Calculated properties

| formula | space group | system | method | remark | result | observed |
|---|---|---|---|---|---|---|
| CdI2-type SnSe2 | - | - | rev-vdW-DF2 | - | GH 17.53 GPa; E_Hill 44.51 GPa; C11 95.34 GPa; C12 26.42 GPa; C13 18.56 GPa | - |
| YGaN2 | P4/mmm | - | PET-OMat-S (machine-learned potential) | - | GH 106.4 GPa; E_Hill 256.8 GPa; C11 309.3 GPa; C12 43.19 GPa; C13 82.26 GPa; C33 281.1 GPa | - |
| InGa3Sb4 | Amm2 | - | SevenNet-0 (machine-learned potential) | - | GH 14.25 GPa; E_Hill 38.09 GPa; νH 0.337; empirical Vickers hardness estimate 2.152 GPa; longitudinal wave speed cL in a polycrystal 3.297 km/s; isotropic aggregate VS 1.637 km/s | - |
| Mg5Zn2O7 | C2/m | - | MACE-MPA-0+D3(BJ) (machine-learned potential) | - | GH 104.1 GPa; E_Hill 257.9 GPa; νH 0.239; longitudinal wave speed cL in a polycrystal 8.169 km/s; isotropic aggregate VS 4.787 km/s; Debye temperature derived from elastic moduli 745.9 K | - |
| NbMoPt4Si6 | Pm | - | MACE-MPA-0 (machine-learned potential) | - | GH 85.01 GPa; E_Hill 221.1 GPa; νH 0.300; longitudinal wave speed cL in a polycrystal 5.329 km/s; isotropic aggregate VS 2.848 km/s; Debye temperature derived from elastic moduli 383.8 K | - |
| Sn2BiTaO6 | R-3 | - | MACE-MPA-0 (machine-learned potential) | - | GH 19.80 GPa; E_Hill 54.47 GPa; C11 102.2 GPa; C12 91.32 GPa; C13 37.34 GPa; C33 123.2 GPa | - |
| rutile SnO2 | P4_2/mnm | - | MACE-MPA-0 (machine-learned potential) | - | GH 84.54 GPa; E_Hill 218.2 GPa; C11 218.8 GPa; C12 139.3 GPa; C13 130.0 GPa; C33 355.1 GPa | shear modulus = 98 GPa (polycrystal, 293 K), Young's modulus = 263 GPa (298 K), C11 = 262 GPa (single crystal, ultrasonic pulse superposition), C12 = 177.2 GPa (single crystal), C13 = 155.5 GPa (cassiterite (rutile structure), 298 K), C33 = 449.6 GPa (cassiterite (rutile structure), 298 K) |
| LiNa2CuTe2 | P-6m2 | - | PET-OMat-S (machine-learned potential) | - | GH 15.97 GPa; E_Hill 39.79 GPa; C11 77.38 GPa; C12 28.36 GPa; C13 12.62 GPa; C33 22.44 GPa | - |
| TaWTi2Si4 | Pmm2 | - | PET-OMat-S (machine-learned potential) | - | GH 46.56 GPa; E_Hill 127.3 GPa | - |
| Hf2CAl | Imm2 | - | MACE-MPA-0 (machine-learned potential) | - | GH 70.92 GPa; E_Hill 179.9 GPa; νH 0.269; longitudinal wave speed cL in a polycrystal 4.612 km/s; isotropic aggregate VS 2.594 km/s; Debye temperature derived from elastic moduli 343.9 K | - |
| TiSiC2 | Pm | - | PET-OMat-S (machine-learned potential) | - | GH 65.59 GPa; E_Hill 175.0 GPa; νH 0.334; longitudinal wave speed cL in a polycrystal 8.681 km/s; isotropic aggregate VS 4.334 km/s; Debye temperature derived from elastic moduli 634.4 K | - |
| BAl5As6 | Pmm2 | - | GFN1-xTB (tight binding) | - | GH 31.98 GPa; E_Hill 84.09 GPa; νH 0.315; empirical Vickers hardness estimate 4.829 GPa; longitudinal wave speed cL in a polycrystal 5.366 km/s; isotropic aggregate VS 2.791 km/s | - |
| Bi2GaTlO6 | P-6m2 | - | SevenNet-0+D3(BJ) (machine-learned potential) | - | GH 29.99 GPa; E_Hill 83.57 GPa; C11 155.7 GPa; C12 118.7 GPa; C13 114.6 GPa; C33 166.8 GPa | - |
| ordered Rb0.5K0.5CdF3 | Fm-3m | - | SevenNet-l3i5 (machine-learned potential) | - | GH 23.10 GPa; E_Hill 60.91 GPa; C11 106.2 GPa; C12 30.80 GPa; C44 16.45 GPa; νH 0.319 | - |
| GaSb | P63mc | on the lattice of InSb | r2SCAN+D3(BJ) | - | GH 25.70 GPa; E_Hill 52.55 GPa; C11 55.62 GPa; C12 3.19 GPa; C13 -2.43 GPa; C33 57.18 GPa | unstrained GaSb (F-43m): shear modulus = 34.2 GPa (isotropic average of measured elastic constants), Young's modulus = 85 GPa (polycrystal, 298 K) |
| ordered VSe0.5S0.5 | P-6m2 | - | PET-OMat-S (machine-learned potential) | - | GH 85.67 GPa; E_Hill 202.2 GPa; C11 162.1 GPa; C12 33.24 GPa; C13 88.60 GPa; C33 274.6 GPa | - |
| AuCu3OS | R3m | lattice fixed to that of AgCu3OS | MACE-MPA-0 (machine-learned potential) | doubtful: it relaxed to a cell whose proportions differ from the given one's by over 8% | GH 4.28 GPa; E_Hill 12.47 GPa; C11 47.91 GPa; C12 42.73 GPa; C13 58.13 GPa; C33 92.61 GPa | - |
| CuRhAl2 | P4/mmm | - | PET-OMat-S (machine-learned potential) | - | GH 49.86 GPa; E_Hill 134.7 GPa; C11 247.1 GPa; C12 66.73 GPa; C13 138.1 GPa; C33 171.2 GPa | - |
| W3Co3Ge2Si | P-62m | - | PET-OMat-S (machine-learned potential) | - | GH 108.3 GPa; E_Hill 281.7 GPa; C11 369.0 GPa; C12 147.0 GPa; C13 185.3 GPa; C33 345.6 GPa | - |
| Fe2Co3Ni3 | P4mm | - | EAM (force field) | - | GH 60.44 GPa; E_Hill 161.1 GPa; C11 193.9 GPa; C12 143.8 GPa; C13 143.5 GPa; C33 193.0 GPa | - |
| ordered Ge0.2Si0.8 | R-3m | - | PBEsol | - | GH 59.86 GPa; E_Hill 146.6 GPa; C11 176.5 GPa; C12 49.97 GPa; C13 40.51 GPa | Ge0.2Si0.8 (alloy, Fd-3m): Young's modulus = 141 GPa (polycrystal, n-type, spark plasma sintered, nanoindentation) |
| L12 MnPd3 | Pm-3m | - | SevenNet-0 (machine-learned potential) | - | GH 36.91 GPa; E_Hill 97.65 GPa; C11 115.8 GPa; C12 79.89 GPa; C44 59.52 GPa | - |
| Sn2SiGe3 | P3m1 | - | GFN1-xTB (tight binding) | - | GH 17.99 GPa; E_Hill 49.36 GPa; C11 84.18 GPa; C12 61.19 GPa; C13 41.71 GPa; C33 122.0 GPa | - |
| InAl6 | C2/m | - | PET-OMat-S (machine-learned potential) | - | GH 14.32 GPa; E_Hill 39.66 GPa | - |
| Ti3MoRuCo | P4mm | - | MACE-MPA-0 (machine-learned potential) | - | GH 61.52 GPa; E_Hill 165.4 GPa; C11 304.4 GPa; C12 122.6 GPa; C13 111.2 GPa; C33 299.6 GPa | - |
| SrPbTi2O6 | Pmm2 | - | PBEsol | - | GH 74.65 GPa; E_Hill 187.4 GPa | - |
| Sr2NbHfO6 | P4/mmm | - | MACE-MPA-0 (machine-learned potential) | - | GH 82.76 GPa; E_Hill 212.2 GPa; νH 0.282; longitudinal wave speed cL in a polycrystal 6.490 km/s; isotropic aggregate VS 3.577 km/s; Debye temperature derived from elastic moduli 493.2 K | - |
| In2GaAs3 | P3m1 | - | r2SCAN | - | GH 32.67 GPa; E_Hill 83.15 GPa; C11 109.1 GPa; C12 38.90 GPa; C13 32.85 GPa; C33 121.5 GPa | - |
| ordered Ga0.5In0.5Co3N | P4/mmm | - | PET-OMat-S (machine-learned potential) | - | GH 85.00 GPa; E_Hill 221.4 GPa; C11 320.0 GPa; C12 116.6 GPa; C13 119.2 GPa; C33 333.7 GPa | - |
| AgCu6In5 | P3m1 | - | MACE-MPA-0 (machine-learned potential) | - | GH 5.07 GPa; E_Hill 14.81 GPa; C11 67.31 GPa; C12 57.66 GPa; C13 55.97 GPa; C33 86.18 GPa | - |
| ordered SnS1.5Se0.5 | P3m1 | - | PBE+D3(BJ) | - | GH 22.21 GPa; E_Hill 55.11 GPa; C11 119.6 GPa; C12 32.00 GPa; C13 14.52 GPa | - |
| FeSi-type OsSi | - | - | PBE | - | GH 78.41 GPa; E_Hill 209.4 GPa; C11 249.2 GPa; C12 192.9 GPa; C44 150.9 GPa | - |